{"formula": "SnPbO2", "sg": "Cm", "xc": "DFT (LDA)", "directionally averaged hole effective mass (harmonic mean) [m_0]": 1.264}
{"formula": "tetragonal NbSrO2Te", "sg": "P4/mmm, #123", "xc": "rSCAN", "remark": "doubtful: it includes the strain energy of another functional's geometry", "formation energy from the elements [eV atom⁻¹]": -1.89}
{"formula": "trigonal SbBN2", "sg": "P3m1, #156", "xc": "DFT-PBEsol", "remark": "without LO-TO splitting", "highest-frequency Γ mode without LO–TO splitting [cm⁻¹]": 901}
{"formula": "trigonal Ge2InGaTe5", "sg": "P3m1, #156", "case": "+1.5% (0001) biaxial strain", "xc": "rev-vdW-DF2", "calculated band gap Eg [eV]": 0.00}
{"formula": "orthorhombic ordered Ta0.5Nb0.5Bi", "sg": "Imm2, #44", "xc": "DFT-PBEsol", "mean atomic volume [Å³ per atom]": 22.4}
{"formula": "trigonal ZnPbSSe", "sg": "P3m1, #156", "xc": "DFT-PBEsol", "crystallographic density Dx [g/cc]": 5.795, "⟨dNN⟩ [Å]": 2.485, "a [Å]": 4.026, "c-axis lattice parameter [Å]": 7.829, "mean distance between the zinc site and the 4 closest atoms [Å]": 2.426}
{"formula": "trigonal SnZnCu2O4", "sg": "P-3m1, #164", "xc": "DFT-PBE", "N(E) within ~0.2 eV of EF [states/eV per atom]": 0.655}
{"formula": "hexagonal NiCsCl3", "sg": "P63/mmc, #194", "xc": "rev-vdW-DF2+U", "maximum local spin moment [μ_B]": 1.690, "experimental value": "ordered moment = 1.05 μB (for Ni, extrapolated to 0 K)"}
{"formula": "tetragonal Al5PtW2", "sg": "P4/mmm, #123", "xc": "PET-OMat-S (machine-learned potential)", "formation energy from the elements [eV atom⁻¹]": -0.17}
{"formula": "orthorhombic Pt2GdGe", "sg": "Pnma, #62", "xc": "PBE+U", "total magnetic moment per atom [μB/atom]": 1.79}
{"formula": "cubic CaRuO3", "sg": "Pm-3m", "case": "on the lattice of SrRuO3", "xc": "revTPSS", "N(E) within ~0.2 eV of EF [states/eV per atom]": 0.286, "DOS spin polarization near EF [%]": -42.90, "maximum local spin moment [μ_B]": 1.429}
{"formula": "trigonal ordered TaWSe2.5Te1.5", "sg": "P3m1, #156", "xc": "DFT-r2SCAN", "remark": "doubtful: it includes the strain energy of another functional's geometry", "formation energy from the elements [eV atom⁻¹]": -0.49}